First-principles data

As measured, unstrained GeO2 (hexagonal, quartz type, P3121) has a band gap of 6.6 eV.
Q: What does HSE12s give for α-quartz germanium dioxide (+0.8% uniaxial strain along [1-100])?
A: The theoretical direct gap Eg,dir is 5.945 eV.

Q: What does r²SCAN give for YLuH4 [No. 123] (1 + 1 superlattice)?
A: The volume per atom is 11.0 Å³ per atom.

In experiments on unstrained SiP (Cmc21), the volume is 20.64 Å³/atom (293 K, diffraction).
Q: What does rVV10 give for silicon phosphide [No. 12] (+1.5% uniaxial strain along [010])?
A: The volume per atom is 21.0 Å³ per atom.

Task: estimate the r²SCAN result for GaAlN2 [No. 160].
Answer: volume per atom 10.9 Å³ per atom